{"compound": "MgAs2O6", "space_group": "No. 162", "system": "fluorine at an interstitial site", "method": "the study of a defect (r2SCAN, against HSE06's band edges)", "formation energy of the defect with the Fermi level at mid-gap, under growth conditions that favour it [eV]": 4.68, "F_i formation energy (EF at midgap, elemental F reference) [eV]": 2.08}
{"compound": "MgCd3Te4", "space_group": "No. 215", "method": "r2SCAN+rVV10 for the defects, against the other code's G0W0 band edges", "p-type doping limit above the G0W0 VBM [eV]": 0.63, "n-type dopability limit EC − EF (EC from one-shot GW) [eV]": -0.36}
{"compound": "Ga3CrO6", "space_group": "P21/m", "method": "r2SCAN+U", "net magnetic moment μ [μB/atom]": 0.0}
{"compound": "Ni18ZnGa11Al6", "space_group": "Pm", "method": "r2SCAN", "Young's modulus (Y) [GPa]": 158}
{"compound": "bismuth trioxide", "space_group": "No. 148", "system": "ion: Cu, by: interstitial, directions: 1", "method": "r2SCAN (on a learned potential's structures, which DFT didn't relax again where its forces were small, with any size correction from that potential's own relaxations)", "copper interstitial migration energy along the most favorable pathway [eV]": 1.21}
{"compound": "Ag2Mo4S9", "space_group": "P21", "method": "HSE06+D3", "calculated minimum direct energy gap [eV]": 1.69, "volumetric mass density [g cm⁻³]": 5.49, "energy relative to the most stable decomposition products [meV atom⁻¹]": 51}
{"compound": "TaVO5", "space_group": "Pnma", "method": "r2SCAN+rVV10", "bulk modulus B [GPa]": 118}
{"compound": "2H-niobium(IV) selenide", "space_group": "No. 194", "system": "(0001) slab", "method": "r2SCAN+rVV10", "WF [eV]": 5.6, "experimental value": "NbSe2 (P63/mmc): work function 5.9 eV"}
{"compound": "CdSnF4", "space_group": "C2/c", "method": "PBEsol", "E_form [eV/atom]": -2.2}
{"compound": "CsBiWO6", "space_group": "Pnma", "method": "r2SCAN", "net magnetic moment μ [μB/atom]": 0.0}
{"compound": "rock-salt TiC", "space_group": "Fm-3m", "method": "r2SCAN", "volumetric mass density [g cm⁻³]": 4.91, "energy relative to the most stable decomposition products [meV atom⁻¹]": -48, "atomisation energy per atom [eV/atom]": 7.13, "density of states at the Fermi level [per eV per atom]": 0.12, "experimental value": "density 4.93 g/cm³ (face-centred cubic, 298 K), cohesive energy 7.3 eV per atom (rock salt)"}
{"compound": "CaZr4O9", "space_group": "No. 12", "method": "r2SCAN", "E_form [eV/atom]": -3.6}